DFT results

When germanium is calculated with DFT-PBE, the V/N is 24.0 Å3/atom. Experiment gives Ge (Fd-3m) a volume of 22.63 Å³/atom (298 K, diffraction). We ran DFT-PBEsol on ordered CoGe₀.₅Si₂.₅Pd (space group P4mm) and found that its ρ_calc is 6.975 g/cm3, its mean nearest-neighbour distance is 2.502 Å, its lattice parameter a is 2.854 Å, its cell parameter along the c axis is 15.89 Å and its average nearest-neighbor distance at the 12-coordinate Ge site is 2.848 Å. When Ag2TaNbO6 (space group R-3) is calculated with DFT-r2SCAN, the formation energy is -2.15 eV atom⁻¹. We ran r²SCAN+rVV10 on Al₂BiLaO₆ (space group P4₂/mcm) (remark: doubtful: it includes the strain energy of another functional's geometry) and found that its energy per atom referenced to the I4̄2m atomic arrangement is 3.484 meV per atom. When hcp Ru (space group P63/mmc) (-0.5% biaxial strain in the (0001) plane) is calculated with DFT-PBEsol, the strain perpendicular to the (0001) plane is 0.278 %. When SnZr₂HfO₈ (space group Amm2) is calculated with DFT-PBEsol, the hole eff. mass (directional harmonic avg.) is 1.493 m₀. We ran SevenNet-0 (machine-learned potential) on RuCo3 (space group Cmc21) and found that its bulk modulus B is 206 GPa. When PtTi₃Si₄ (space group Pm) (uniaxial strain ε = -4.5% along [001]) is calculated with RPBE, the mean density of states in a window of roughly ±0.2 eV centred on EF is 0.640 states/eV per atom. We ran DFT-PBE on CsMgCl3 (space group R-3m) and found that its hole eff. mass (directional harmonic avg.) is 1.686 m₀. We ran DFT-PBE on GaInNAs (space group P3m1) and found that its Debye temperature from elastic constants is 238.7 K. We ran DFT (LDA) on ordered LiNb₀.₅Ta₀.₅O₃ (space group R3) and found that its V/N is 10.6 Å3/atom. We ran EAM (force field) on Co2PtCu4 (space group R3m) (-1.2% biaxial strain in the (0001) plane) and found that its energy difference ΔE with respect to the unstrained lattice is 3.181 meV per atom and its mean in-plane normal stress in the tension-positive convention is -3.637 GPa. We ran PBE0@PBE on Hg₃K₂Ge₂S₈ (space group C2) (sheared by +1.12% between the [001] and [010] axes) and found that its calculated minimum vertical band gap is 3.725 eV. We ran DFT-PBEsol on TaHf₂ScO₈ (space group I4̄) (ε_biax = +1% in the (001) plane) and found that its energy difference ΔE with respect to the unstrained lattice is 3.077 meV per atom and its mean in-plane normal stress in the tension-positive convention is 4.874 GPa. When PbBa (space group Cmcm) is calculated with DFT-PBE, the mean density of states in a window of roughly ±0.2 eV centred on EF is 0.413 states/eV per atom. When FeCo2Ni (space group P4/mmm) is calculated with EAM (force field), the C44 is 104.9 GPa, the Voigt-Reuss-Hill Poisson ratio ν_VRH is 0.342, the isotropic aggregate VP is 5.251 km s⁻¹, the isotropic aggregate VS is 2.576 km s⁻¹ and the Debye temperature from elastic constants is 384.9 K.